{"formula": "Cs2Ge2S5", "sg": "No. 15", "xc": "r2SCAN+rVV10", "formation energy [eV atom⁻¹]": -0.95}
{"formula": "RbAuS", "sg": "No. 63", "xc": "vdW-DF-cx", "magnetization M [μB per atom]": 0.00}
{"formula": "Ra2LuSbO6", "sg": "No. 225", "xc": "an optimally tuned hybrid (PBE-based, with a spin-orbit correction)", "computed direct–fundamental bandgap difference (optimally tuned hybrid functional) [eV]": 0.00}
{"formula": "BaPbSn2", "sg": "R-3m", "xc": "r2SCAN, for the best-conducting or the mean polarisation", "lowest plasmon energy for the most conductive or the average polarisation [eV]": 11.71}
{"formula": "Sr3PbS4", "sg": "No. 139", "xc": "r2SCAN, averaged at 300 K", "direction-averaged hole mass [mₑ]": 0.30}
{"formula": "barium hexafluoropalladate", "sg": "No. 148", "case": "temperature: 300", "xc": "Boltzmann equation in PET-MAD, on a structure that the potential relaxed and DFT didn't", "relative weight of the Wigner coherence term in κ_lat at 300 K (BTE with an ML interatomic potential) [%]": 6, "τ_4ph⁻¹/τ_tot⁻¹ for heat-carrying phonons at T = 300 K (machine-learned potential, Boltzmann equation) [%]": 14, "phonon MFP at 50% of cumulative κ_L at 300 K from the Boltzmann transport equation with an MLIP [nm]": 11.4}
{"formula": "Ba3Mn2Cd4Sb6", "sg": "No. 12", "xc": "r2SCAN+rVV10", "computed energy gap [eV]": 0.59}
{"formula": "CsLaO2", "sg": "No. 194", "xc": "HSE06, of the electrons alone, at long wavelengths", "double refraction": 0.072, "n": 1.911}
{"formula": "KSCN", "sg": "Ima2", "experimental value": "KSCN (Pbcm): volume 20.93 Å³/atom (diffraction)", "xc": "DFT (PBEsol)", "cell volume per atom [Å³/atom]": 21.7}
{"formula": "ScAlSi", "sg": "No. 63", "xc": "r2SCAN, for the best-conducting or the mean polarisation", "lowest plasmon energy for the most conductive or the average polarisation [eV]": 16.23}
{"formula": "AlAsF6", "sg": "No. 148", "xc": "HSE06 hybrid DFT", "computed energy gap [eV]": 6.46}
{"formula": "La6LuGa", "sg": "No. 225", "xc": "DFT (PBEsol)", "cell volume per atom [Å³/atom]": 30.2}
{"formula": "Li4Ge3Te6", "sg": "No. 5", "xc": "HSE06 hybrid DFT", "computed minimum vertical gap between the valence and conduction bands [eV]": 1.70, "computed band-gap energy (incl. SOC) [eV]": 0.97}
{"formula": "PbB2O2F4", "sg": "No. 1", "xc": "r2SCAN meta-GGA", "static dielectric constant": 11.6}
{"formula": "YBiMoO6", "sg": "Pca21", "xc": "r2SCAN meta-GGA", "minimum principal converse piezoelectric coefficient d with the field along the polar axis [pC/N]": 1.3, "max. thickness-shear k² [%]": 15.5, "maximum e31,f [C m⁻²]": 0.95, "(e31,f²/ε)_max [GPa]": 3.9}
{"formula": "NbSbO4", "sg": "No. 33", "experimental value": "band gap 3.1 eV (powder, diffuse reflectance)", "xc": "HSE06 hybrid DFT", "computed minimum vertical gap between the valence and conduction bands [eV]": 3.81}
{"formula": "half-Heusler YNiBi", "sg": "No. 216", "xc": "r2SCAN meta-GGA", "computed energy gap [eV]": 0.31}
{"formula": "bismuth disulfide", "sg": "No. 12", "xc": "HSE06 hybrid DFT", "computed minimum vertical gap between the valence and conduction bands [eV]": 1.91}
{"formula": "Na2TeO4", "sg": "Imma", "experimental value": "Na2TeO4 (Pbcn): volume 13.22 Å³/atom (diffraction)", "xc": "r2SCAN meta-GGA", "cell volume per atom [Å³/atom]": 13.8}
{"formula": "ZrBeB", "sg": "P-6m2", "xc": "linear response in PBEsol", "electron-phonon coupling constant λ": 0.39}
{"formula": "CaGa2Br5Cl", "sg": "No. 1", "xc": "r2SCAN+rVV10", "cell volume per atom [Å³/atom]": 31.4}
{"formula": "TeBr2Cl2", "sg": "No. 15", "xc": "r2SCAN+rVV10 with independent particles and HSE06's gap, where absorption reaches 1 per μm", "remark": "by direct transitions alone, 0.09 eV above the indirect gap", "photon energy at which the absorption coefficient reaches 1 μm⁻¹ [eV]": 3.50}
{"formula": "LiNbAl2", "sg": "No. 123", "xc": "a learned potential, which relaxed it where DFT didn't", "MLIP-relaxed volume [Å³/atom]": 15.34, "MLIP formation energy of the MLIP-relaxed structure [eV atom⁻¹]": -0.255, "energy above the hull after geometry optimization with a machine-learning force field alone [meV per atom]": 64}
{"formula": "ZnBe(CN2)2", "sg": "No. 21", "xc": "HSE06 hybrid DFT", "formation energy [eV atom⁻¹]": -0.27}